Calculated properties

In experiments on Lu2Ni3Si5 (Ibam), a = 9.604, b = 11.014, c = 5.512 Å (powder, X-ray diffraction, on the paper's own axes). Calculations on Lu2Ni3Si5 (Ibam, No. 72) with GGA-PBE yield a lattice constant a of 9.586 Å, a lattice constant b of 10.96 Å and a lattice constant c of 5.573 Å.

With GGA-PBEsol, we obtain for NiRu2 (P63/mmc, No. 194) a lattice constant a of 2.655 Å, a lattice constant c of 12.30 Å, a density of 11.54 g/cm³ and a mean distance to the nearest neighbour of 2.551 Å.

With GGA-PBEsol, we obtain for GeHfO6Sr2 (Fm-3m, No. 225) (at 5 GPa) a lattice constant a of 7.836 Å, a density of 7.210 g/cm³, a mean distance to the nearest neighbour of 2.075 Å and a mean distance from the Ge site to its 6 nearest neighbours of 1.882 Å.

Calculations on Gd3O7Sb (Cmcm, No. 63) with PBE+U yield a lattice constant a of 7.582 Å, a lattice constant b of 10.73 Å and a lattice constant c of 7.629 Å.

With PBE+D3(BJ), we obtain for WMoS4 (Pm) (-0.5% biaxial strain in the (001) plane) a lattice constant a of 5.438 Å, a lattice constant b of 3.140 Å, a lattice constant c of 6.293 Å, a density of 6.585 g/cm³, a mean distance to the nearest neighbour of 2.398 Å and a shortest distance from S to its first shell of neighbours of 2.396 Å.

Calculations on PtSe4Ta (C2/c, No. 15) (-0.75% uniaxial strain along [010]) with PBE+D3(BJ) yield a lattice constant a of 11.68 Å, a lattice constant b of 6.976 Å, a lattice constant c of 6.277 Å, a density of 8.996 g/cm³, a mean distance to the nearest neighbour of 2.512 Å and a shortest distance from Se to its first shell of neighbours of 2.494 Å.

With r²SCAN, we obtain for Cd3SeTe2 (Imm2, No. 44) a lattice constant a of 4.544 Å, a lattice constant b of 13.63 Å, a lattice constant c of 6.400 Å, a density of 5.627 g/cm³ and a mean distance to the nearest neighbour of 2.722 Å.

With rev-vdW-DF2, we obtain for MoTe4W (P-3m1, No. 164) (-0.75% biaxial strain in the (0001) plane) a lattice constant a of 3.508 Å, a lattice constant c of 28.28 Å, a density of 8.707 g/cm³, a mean distance to the nearest neighbour of 2.729 Å, a shortest distance from W to its first shell of neighbours of 2.732 Å and a longest distance from W to its first shell of neighbours of 2.733 Å.